DFT results

spinel Cr₂CdSe₄ by optB88-vdW -> isotropic shear modulus 24.2 GPa, E (polycrystalline average) 65.0 GPa, aggregate Poisson's ratio 0.342, elastic constant C11 89.4 GPa, elastic constant C12 58.3 GPa, elastic constant C13 58.3 GPa
cubic TaYBa₂O₆ (Fm3̄m) by RPBE -> V/N 15.8 Å3/atom
cubic PbF₂ by r2SCAN -> V/N 17.3 Å3/atom [expt.: volume 17.46 Å³/atom (diffraction)]
scheelite GdLiF₄ by rVV10 -> computed E_g 4.57 eV
cubic perovskite MnTlCl₃ by HSE06, corrected for spin-orbit coupling -> computed E_g 4.80 eV
orthorhombic CdSmCsSe₃ (Cmcm), after r2SCAN+rVV10 structural relaxation by an optimally tuned hybrid (remark: 4f levels left out) -> computed smallest direct gap 3.77 eV [expt.: band gap 2.45 eV (single crystal, (001) face)]
α-Li₃N by BLYP -> formation enthalpy -0.53 eV atom⁻¹ [expt.: formation enthalpy -164.6 kJ/mol (298 K)]
ilmenite-type TiCoO₃ by r2SCAN+U, harmonic (remark: with Born charges and ε∞ in PBEsol+U) -> ω_max(Γ) with LO-TO splitting 730 cm-1
lacunar spinel GaV4Se8 (F-43m) by HSE06+D3 -> V/N 19.9 Å3/atom [expt.: volume 20.02 Å³/atom (diffraction)]
chalcopyrite CdGeP₂ (I4̄2d) by HSE06 -> computed smallest direct gap 1.68 eV [expt.: band gap 1.72 eV (chalcopyrite)]
AuCl3 (P21/c) by optB88-vdW -> formation enthalpy -0.45 eV atom⁻¹ [expt.: formation enthalpy -118 kJ/mol (298 K)]
rhombohedral LiNO₃ (R3̄c) by PBE0 -> V/N 9.7 Å3/atom
magnetite (Fe₃O₄) by vdW-DF2 -> V/N 11.1 Å3/atom [expt.: volume 10.57 Å³/atom (diffraction)]
α-W by B3LYP -> isotropic shear modulus 157 GPa, E (polycrystalline average) 403 GPa, aggregate Poisson's ratio 0.283, elastic constant C11 537 GPa, elastic constant C12 195 GPa, elastic constant C13 195 GPa [expt.: shear modulus 161 GPa (polycrystal, 293 K), Young's modulus 411 GPa (isotropic), Poisson's ratio 0.28 (wire), C11 523.27 GPa (bcc, single crystal, 300 K, adiabatic), C12 198 GPa (cubic, single crystal, 293 K)]
AlB2-type MnB2 (P6/mmm), on the r2SCAN structure by RPA (remark: from α-Mn) -> formation enthalpy -0.31 eV atom⁻¹ [expt.: formation enthalpy -94.2 kJ/mol (298 K)]
perovskite KCuF3 (I4/mcm) by HSE06 -> computed E_g 4.58 eV